First-principles data

crystal & space group & system & observed & functional & remark & result \\
\hline
monoclinic AlLaO3 & P2_1/m, No. 11 & - & - & HSE06 & - & Debye temperature from elastic constants 485.0 K \\
Lu2TaNbN4O2 & Pm & - & - & LAK & doubtful & hole effective mass (harmonic mean over directions) 1.392 m0 \\
C4H14F2CoN2O6 & P21/c & - & - & HSE06 & - & computed E_gap 5.19 eV \\
rhombohedral CoMn2O6Ti & R3, No. 146 & - & - & OFR2 & - & magnetic moment per atom 0.50 μB/atom \\
rhombohedral ordered Mg0.25Cd0.75Se & R3m, No. 160 & - & - & PET-OMat-S (machine-learned potential) & - & volume per atom 29.1 Å^3/atom \\
tetragonal As4BeMgSi2 & I-4, No. 82 & -1% biaxial strain in the (001) plane & - & HSE06 & - & lattice parameter a 5.510 Å; lattice parameter c 10.97 Å; density 3.880 g cm⁻³; mean nearest-neighbour (NN) spacing 2.337 Å; shortest Mg nearest-neighbour distance 2.531 Å; longest Mg–X distance (X = first-shell neighbor) 2.531 Å \\
Ru2N & I41/amd & - & - & PBEsol & - & volume per atom 11.1 Å^3/atom \\
orthorhombic Co6Si5Ti & Cmmm, No. 65 & - & - & r2SCAN & - & D(E) averaged from about 0.4 eV below to about 0.4 eV above E_F 0.357 states/eV per atom; near-E_F spin polarization 25.79 %; largest local magnetic moment (spin contribution) 1.106 μ_B \\
tetragonal AgTe2Zn & I-42d, No. 122 & -1.5% uniaxial strain along [110] & - & HSE06 & - & D(E) averaged from about 0.2 eV below to about 0.2 eV above E_F 0.584 states/eV per atom \\
monoclinic O6SnTa2 & C2/c, No. 15 & -3% biaxial strain in the (010) plane & unstrained O6SnTa2 (Cc): volume = 12.85 Å³/atom (diffraction) & PBEsol & - & volume per atom 12.4 Å^3/atom \\
monoclinic Br6CaSr2 & C2/m, No. 12 & - & - & PET-OMat-S+D3(BJ) (machine-learned potential) & - & volume per atom 33.7 Å^3/atom \\
KCN & Cc & at 0.5 GPa & KCN (NaCl structure, Fm-3m) at ambient pressure: Debye temperature = 123 K (from elastic constants, from measured elastic constants) & PBEsol & - & Debye temperature from elastic constants 166.6 K \\
Al4Se4TeS & Pmm2 & -1.5% biaxial strain in the (100) plane & - & r2SCAN & - & hole effective mass (harmonic mean over directions) 1.505 m0; E_strained − E_unstrained 2.818 meV per atom; mean in-plane stress σ_∥ (positive = tensile) -1.057 GPa \\
rhombohedral Ag3AlNi3 & R3m, No. 160 & - & - & PBEsol & - & volume per atom 13.6 Å^3/atom \\
orthorhombic Se4SnTa2 & Imm2, No. 44 & +2.4% biaxial strain in the (100) plane & - & PBEsol & - & computed E_gap 0.00 eV \\
monoclinic Ni3S & C2/m, No. 12 & - & - & PBEsol & - & volume per atom 11.4 Å^3/atom \\